r²SCAN+D3(BJ) predicts that triclinic C₁₇H₂₂B₁₀ (P1̄) (remark: doubtful: the cell isn't fully relaxed) has a hole effective mass (harmonic mean over directions) of 5.496 mₑ.
r²SCAN gives monoclinic CSi₇Sn₄ (Pm) (-1% biaxial strain in the (010) plane) a volume per atom of 22 Å^3/atom.
r²SCAN+D3(BJ) gives trigonal Cl₂Sr₂Te (P3̄m1) (on the lattice of Ca2TeCl2) a mean nearest-neighbor separation of 2.899 Å and an average distance from the Sr site to its 7 nearest neighbors of 3.015 Å.
rev-vdW-DF2 gives trigonal As₃B₅In₃N₅ (P3m1) an enthalpy of formation of 0.4 eV/atom.
GGA-PBEsol predicts that monoclinic AgCdGaTe₃ (Cm) (Cm order with 57% unlike pairs) (remark: doubtful: it relaxed to a cell whose proportions differ from the given one's by over 8%) has a volume per atom of 31 Å^3/atom.
TASK predicts that tetragonal LiNa₂SbSe₄ (I4̄) has a strong-absorption edge at α = 10 × 10⁴ cm⁻¹ of 2.912 eV, a reflectance R at λ = 589 nm of 15.04 %, an index of refraction at 589 nm of 2.267, a 589 nm extinction coefficient of 0.000, an index of refraction at 193 nm of 1.437 and a 193 nm extinction coefficient of 1.770.
PET-MAD-S 1.6+D3(BJ) (machine-learned potential) gives monoclinic S₅SnTeW₂ (Cm) (remark: doubtful: it relaxed to a cell whose proportions differ from the given one's by over 8%) a volume per atom of 21 Å^3/atom.
GGA-PBEsol predicts that tetragonal CoPt₆Sn (P4/mmm) (-1% biaxial strain in the (001) plane) has a volume per atom of 15 Å^3/atom.
HSE gives monoclinic C₄Ge₃Pb (Pm) (remark: doubtful: it includes the strain energy of another functional's geometry) an enthalpy of formation of 1.0 eV/atom.
GGA-PBEsol gives Co5Pd2Ni5 (C2/m) (-2% biaxial strain in the (010) plane) a magnetic moment per atom of 1.0 μB per atom.
Experimentally, CeCu2Si2 (I4/mmm) at ambient pressure has a volume of 16.59 Å³/atom (198 K, diffraction). PBEsol+D3(BJ) predicts that CeCu2Si2 (I4/mmm) (at 12 GPa) has a volume per atom of 14 Å^3/atom.
HSE gives AlBiS (Cmc21) (-1% biaxial strain in the (001) plane) a theoretical band-gap energy of 0.0 eV.
PET-MAD-S 1.6 (machine-learned potential) predicts that tetragonal Hf₄N₄Nb (I4/m) has an enthalpy of formation of -1.7 eV/atom.
GGA-PBEsol predicts that Ni2Mo3O8 (P63mc) (+2% biaxial strain in the (0001) plane) (remark: doubtful: this method may have relaxed the cell to another structure than the given one) has a volume per atom of 11 Å^3/atom.
SG4 gives MgNb2S4 (Imm2) (at 4 GPa) a Debye temperature Θ_D from the average sound velocity of 349.9 K.
r²SCAN gives cubic AsMn₃ (Pm3̄n) a magnetic moment per atom of 2.7 μB per atom.
rSCAN predicts that Cs2WBr4I2 (I4/mmm) (remark: doubtful: it includes the strain energy of another functional's geometry) has an enthalpy of formation of -1.2 eV/atom.
MACE-MPA-0 (machine-learned potential) gives VReFe4 (F-43m) (-2% biaxial strain in the (001) plane) a volume per atom of 12 Å^3/atom.
BLYP predicts that monoclinic NbTe2 (C2/m) (-1% biaxial strain in the (100) plane) has a N(E) within ~0.2 eV of E_F of 0.451 states/eV per atom.
DFT-LDA gives monoclinic BiClSe (P2₁/m) a volume per atom of 28 Å^3/atom.
r²SCAN gives monoclinic AuHgNi₁₀ (C2/m) (+6.75% shear strain between [010] and [100]) a N(E) within ~0.4 eV of E_F of 1.042 states/eV per atom, a spin polarization near the Fermi level of -68.45 % and a max. atomic spin moment m_s of 0.762 Bohr magnetons.
SCAN+rVV10 predicts that tetragonal PTa (I4₁md) (+2% uniaxial strain along [001]) has an energy relative to the unstrained structure of 3.861 meV per atom and an applied uniaxial stress (σ > 0 for tension) of 4.318 GPa.
PET-MAD-S 1.6 (machine-learned potential) gives orthorhombic AgHg₂MgTe₄ (Ama2) an enthalpy of formation of -0.3 eV/atom.
r²SCAN predicts that tetragonal AsBr₂ClSr₃ (P4/mmm) (+0.5% biaxial strain in the (001) plane) has an average electron effective mass of 0.41 mₑ.